Calculated properties

## CdZn3O4 (space group P3m1), N substituting for O (site 1 of 4), 25% N
GGA-PBE results
remark: doubtful
total spin magnetic moment of the cell: 0.261 μ_B
maximum local spin moment: 0.070 μ_B

## Li2HfF6 (10-10) (space group P-31m, no. 162), t_film = 8.6 Å
PET-MAD-S 1.6 (machine-learned potential) results
specific surface energy: 0.38 J/m²

## LaY2H6F3 (space group R-3m, no. 166)
SevenNet-l3i5 (machine-learned potential) results
modulus of rigidity (Hill average): 26.88 GPa
E_VRH: 73.77 GPa
highest zone-center phonon frequency of the computed cell: 1758 1/cm
energy of mixing ΔE_mix (reference states: LaH2F and YH2F, both in space group P6/mmm): 9.357 meV atom⁻¹

## CoAg3 (space group Pm-3m, no. 221)
r²SCAN+rVV10 results
maximum local spin moment: 1.959 μ_B

## GeSiO4 (010) (space group Cmmm, no. 65), t_film = 6.2 Å
GGA-PBE results
VBM depth below vacuum: 7.96 eV

## Sn2PbSeTe2 (space group P3m1), neutral Sn vacancy (next to 6 Te), 24-atom cell
GGA-PBEsol results
average outward movement of the atoms coordinating the defect site: -0.074 Å
largest displacement magnitude among host-lattice atoms: 0.231 Å

## CuInSe2 (space group Pmn21, no. 31)
GGA-PBE results
volume: 25.6 Å^3/atom
experiment: CuInSe2 (I-42d): volume 24.30 Å³/atom (293 K, diffraction)

## HgZnSSe (11-20) (space group P3m1, no. 156), t_film = 6.1 Å
GGA-PBEsol results
average nearest-neighbour interatomic distance: 2.394 Å
distance between the top and bottom atomic planes of the slab: 4.827 Å
shortest interatomic distance: 2.252 Å

## GaAl2As3 (space group P3m1, no. 156)
HSE06@PBE results
calculated Eg (direct): 1.861 eV

## InB3P2Sb2 (space group R3m, no. 160), Mg atom occupying an In lattice site, substitution level 1/4
GGA-PBE results
remark: doubtful
substitution energy: -1.01 eV

## GeSiCSn (11-20) (space group P3m1, no. 156), t_film = 3.7 Å
PBE+D3 results
VBM depth below vacuum: 4.70 eV

## BiSbI6 (space group R3, no. 146)
PBE+D3(BJ) results
frequency of the lowest Γ-point optical mode (negative values denote imaginary frequencies): 36.92 1/cm

## Hf6CN5 (100) (space group C2/m, no. 12), t_film = 20.3 Å
r2SCAN meta-GGA results
average nearest-neighbour interatomic distance: 2.219 Å
distance between the top and bottom atomic planes of the slab: 18.25 Å
shortest interatomic distance: 2.105 Å

## MnAs (001) (space group Pnma, no. 62), t_film = 6.0 Å
GGA-PBEsol results
magnetic moment per atom: 1.18 μB/atom

## GaVC2 (11-20) (space group P63mc, no. 186), t_film = 4.9 Å
GGA-PBEsol results
electron affinity: 4.18 eV

## Mo2C (space group Pbcn), (001) surface, 5.2 Å film
GGA-PBEsol results
work function φ: 3.76 eV
experiment: Mo2C (phase not stated): work function 4.74 eV

## GaAlN2, (11-20)-cut slab, ~8 Å thick, outermost Ga replaced by In
GGA-PBEsol results
average nearest-neighbour interatomic distance: 1.884 Å
height difference Δz between the highest and lowest atoms: 6.599 Å
minimum distance d_min from a substitution site to any atom in the rest of the slab: 2.070 Å

## NbN, (10-10) film, about 8 Å thick
rev-vdW-DF2 results
calculated VBM–CBM gap: 0.00 eV

## Mg2SSe (space group R-3m, no. 166)
RPBE results
E_f: -1.32 eV/atom

## RbAu5 (space group P6/mmm, no. 191)
SCAN results
calculated VBM–CBM gap: 0.00 eV

## GeSi4 (space group R-3m), neutral Si-on-Ge antisite, 30-atom cell
r2SCAN meta-GGA results
calculated maximum gap around the Fermi energy: 0.744 eV
calculated HOMO-LUMO gap: 0.744 eV
experiment: Si0.8Ge0.2 (alloy, amorphous): optical gap 1.62 eV (film, hydrogenated (a-Si1-xGex:H), glow discharge)

## ilmenite-type ZnTiO3 (0001), t_film = 18.4 Å
r2SCAN meta-GGA results
VBM depth below vacuum: 6.61 eV

## InGaP2 (11-20) (space group P3m1, no. 156), t_film = 4.0 Å
DFT-LDA results
VBM depth below vacuum: 5.74 eV

## LiMgN (space group Pnma), (001) surface, 10.0 Å film
GGA-PBEsol results
average nearest-neighbour interatomic distance: 2.012 Å
distance between the top and bottom atomic planes of the slab: 9.310 Å
shortest interatomic distance: 1.802 Å